DFT results

Within DFT (PBE), a thin (111)-oriented layer of LaBi3 (roughly 9 Å in thickness, outermost Bi sites occupied by Pb) is found to have a ⟨d_NN⟩ of 3.366 Å, a geometric thickness (center to center of the outermost atoms) of 5.858 Å and a nearest-neighbor distance between a substituted site and the rest of the film of 3.551 Å. Within DFT (PBEsol), LaAu3SnAl (P2/m) is found to have a density of states N(E) averaged over approximately E_F ± 0.4 eV of 0.397 states/eV per atom. A Ga_In center in ZnCdIn4O8 (I-4m2, no. 119) (1-in-8 replacement) was studied in r2SCAN meta-GGA, where its lattice parameter a equals 6.380 Å, its cell parameter along the c axis equals 9.009 Å, its average bond length at the dopant site (6 nearest neighbors) equals 2.041 Å and its volume change per atom equals -2.380 %. Within DFT (PBEsol), the (10-10) surface of Cu5Zn (P-3m1) (6.6 Å film) is found to have a calculated band gap of 0.00 eV. A neutral Vac_Li center in Li2CdMn3O8 (R-3m, no. 166) (28 atoms per supercell) was studied in DFT (PBE), where its mean radial displacement of the defect's first coordination shell (positive outward) equals 0.024 Å and its maximum host-atom displacement Δr_max equals 1.441 Å. A sheet of GeCrTe3 was studied in DFT (PBEsol), where its EA equals 4.69 eV. Al4In2WO12 (P1, no. 1) was studied in r2SCAN meta-GGA, where its mean bond length at the In site for 6-fold coordination equals 2.195 Å. A sheet of BP was studied in DFT (PBEsol), where its EA equals 4.30 eV. Within HSE06@PBE, the (111) face of C (Fd-3m, no. 227) (H-terminated 6.2 Å slab) is found to have a calculated lowest direct band-gap energy E_dir of 3.665 eV. In the lab, bulk C (Fd-3m) shows a smallest direct gap of 7.3 eV (ultraviolet reflectance with Kramers-Kronig analysis). Within DFT (PBE), Ta4Cu3PtAl8 (Immm, no. 71) is found to have a density of states N(E) averaged over approximately E_F ± 0.4 eV of 0.933 states/eV per atom. Within HSE06@PBE, a neutral Zr interstitial in Ca2HfZrS6 (R3) (30-atom cell) is found to have a calculated widest DOS gap near the Fermi level E_F of 1.497 eV and a calculated HOMO-LUMO gap of 0.499 eV. K4Na2Al2As3P (Cm, no. 8) was studied in DFT (PBEsol) (remark: doubtful: it includes the strain energy of another functional's geometry), where its E_mix (ref. K2NaAlAs2 and K2NaAlP2, both Ibam) equals 0.941 meV atom⁻¹.